DFT results

MnP-type MoAs, ε_biax = +2% in the (001) plane
functional: PBEsol
volume: 16.2 Å3/atom

kesterite-type Cu2ZnSiS4
functional: WC
G_VRH: 35.49 GPa
aggregate Young's modulus Y (VRH): 94.80 GPa
elastic tensor component C11: 126.7 GPa
elastic tensor component C12: 80.62 GPa
elastic tensor component C13: 81.16 GPa

monoclinic Mg3Al2SiO8 (Cm), ε_biax = -0.5% in the (010) plane
functional: r2SCAN
longest center-to-vertex distance in the Mg coordination polyhedron: 2.028 Å
strain perpendicular to the (010) plane: 0.393 %

tetragonal CaPd2GeSi (P4/nmm)
functional: PBEsol
ΔE_f: -0.77 eV/atom

AuInSTe (R3m)
functional: rSCAN
volume: 29.4 Å3/atom

Au3Mg4 (I4/mmm), +3.6% biaxial strain in the (110) plane
functional: PBEsol+SOC
DOS within ~0.2 eV of E_F: 0.331 states/eV per atom

orthorhombic Zr2FeRh (Cmmm)
functional: BEEF-vdW
net magnetic moment μ: 0.20 μB/atom

trigonal In2CuAu3Sn3 (P3m1)
functional: PET-OMat-S (machine-learned potential)
volume: 23.6 Å3/atom

monoclinic FeCoPtNi (P2/m), ε_biax = -1% in the (100) plane
functional: PBEsol
net magnetic moment μ: 1.35 μB/atom
experiment: unstrained FeCoPtNi (alloy, Fm-3m): saturation moment per atom 1.452 μB (50 K, isothermal magnetization)

triclinic Fe10MnCo (P-1)
functional: r2SCAN
remark: doubtful: the run may have ended in a false, metastable or unconverged electronic or spin state
DOS within ~0.4 eV of E_F: 0.575 states/eV per atom
degree of spin polarisation around E_F: -20.75 %
highest spin moment of any atom: 2.813 Bohr magnetons

Mg3TiRh4 (P4/mmm), +1.2% uniaxial strain along [001]
functional: r2SCAN
DOS within ~0.2 eV of E_F: 0.363 states/eV per atom
axial stress under uniaxial loading (tensile positive): 1.781 GPa

tetragonal MgCu2TiS4 (I-4)
functional: LDA
remark: doubtful
conduction-band effective mass: 1.10 m₀

rhombohedral MgGeN2 (R-3m)
functional: r2SCAN
hole effective mass m_h* harmonically averaged over directions: 0.990 m₀

Zr4NiPt3Ge4 (Pm), -1.5% uniaxial strain along [010]
functional: PET-OMAD-S (machine-learned potential)
volume: 16.3 Å3/atom

monoclinic Co3Ag4Cu (P2/m)
functional: PBEsol+DMFT
largest screened d-shell local moment in the paramagnetic phase: 1.526 Bohr magnetons
maximum equal-time d-shell moment: 1.812 Bohr magnetons
quasiparticle mass renormalisation: 6.319

tetragonal TaVMoGa4 (I-4m2)
functional: LDA
remark: doubtful: it includes the strain energy of another functional's geometry
ΔE_f: -0.15 eV/atom

monoclinic CuCoP2O7 (C2), 16 GPa
functional: PBEsol
volume: 9.6 Å3/atom
experiment: CuCoP2O7 (P1) at ambient pressure: volume 10.79 Å³/atom (293 K, diffraction)

V7Ir (I4/mmm)
functional: HSE06
volume: 13.0 Å3/atom

AgMnS2 (R3m)
functional: PBEsol
volume: 16.1 Å3/atom

rhombohedral ordered SnSi2.5Ge0.5C3 (R3m), 5 GPa
functional: r2SCAN
volume: 12.8 Å3/atom

monoclinic C5FeO5 (C2/c), 2 GPa
functional: r²SCAN+D3(BJ)
calculated min. direct gap: 3.801 eV

orthorhombic VTiTaC3 (Imm2)
functional: MS2
DOS within ~0.2 eV of E_F: 0.372 states/eV per atom

cubic YAuCu4 (F-43m)
functional: r2SCAN
remark: without LO-TO splitting
highest phonon wavenumber at q = 0 (without LO–TO splitting): 279 cm-1

rhombohedral IrCu3Al3 (R3m)
functional: SevenNet-l3i5 (machine-learned potential)
G_VRH: 57.34 GPa
aggregate Young's modulus Y (VRH): 152.8 GPa
elastic tensor component C11: 236.5 GPa
elastic tensor component C12: 110.4 GPa
elastic tensor component C13: 104.1 GPa
elastic tensor component C33: 252.6 GPa